| compound | symmetry | case | functional | remark | result | lab value |
|---|---|---|---|---|---|---|
| Ag2PbBr4 | C2/m | Cl substituting for Br (2-fold site), 1 in 16 | HISS+SOC | - | theoretical largest Eg near the Fermi energy 3.407 eV; theoretical occupied-unoccupied gap 3.407 eV | - |
| tetragonal AgGaS2 | - | - | B3LYP | - | theoretical largest Eg near the Fermi energy 2.337 eV; theoretical occupied-unoccupied gap 2.337 eV | band gap 2.56 eV |
| RbK5As2 | P3m1 | - | r2SCAN meta-GGA | - | theoretical largest Eg near the Fermi energy 0.454 eV; theoretical occupied-unoccupied gap 0.454 eV | - |
| rhombohedral Ga8P5Sb3 | R3, no. 146 | - | HSE06 hybrid DFT | - | theoretical largest Eg near the Fermi energy 0.243 eV; theoretical occupied-unoccupied gap 0.243 eV | - |
| MgCd2S2Se | Imm2 | Sb substituting for Se, 1 in 5 | DFT (PBEsol) | doubtful | theoretical largest Eg near the Fermi energy 0.495 eV | - |
| monoclinic Fe2P2O7 | P21/c, no. 14 | neutral Cu interstitial defect (Cu(i)), 44 atoms/cell | HSE06 hybrid DFT | doubtful | theoretical largest Eg near the Fermi energy 1.645 eV | - |
| alpha-CdP2 | - | - | MGGAC | - | theoretical largest Eg near the Fermi energy 1.920 eV; theoretical occupied-unoccupied gap 1.920 eV | CdP2 (P43212): band gap 2.02 eV (single crystal, 293 K) |
| ZnInAsTe | R3m | Cl substituting for Te, 1 in 7 | AM05 | - | theoretical largest Eg near the Fermi energy 0.239 eV; theoretical occupied-unoccupied gap 0.000 eV | - |
| triclinic SrUSe2O8 | P-1, no. 2 | neutral O monovacancy (V(O)) (site 2 of 8), 24 atoms/cell | DSH | doubtful | theoretical largest Eg near the Fermi energy 3.675 eV | - |
| chalcopyrite CuAlS2 | I-42d, no. 122 | - | HSE06 hybrid DFT | - | theoretical largest Eg near the Fermi energy 3.198 eV; theoretical occupied-unoccupied gap 3.198 eV | band gap 3.5 eV (chalcopyrite, 298 K) |
| NbSeBr3 | P2/c | neutral Br vacancy (site 3 of 3), 40-atom cell | HSEsol | doubtful | theoretical largest Eg near the Fermi energy 1.254 eV | - |
| ilmenite-type LiNbO3 | - | - | r2SCAN meta-GGA | - | theoretical largest Eg near the Fermi energy 4.449 eV; theoretical occupied-unoccupied gap 4.449 eV | LiNbO3 (trigonal, R3c): band gap 4.0 eV |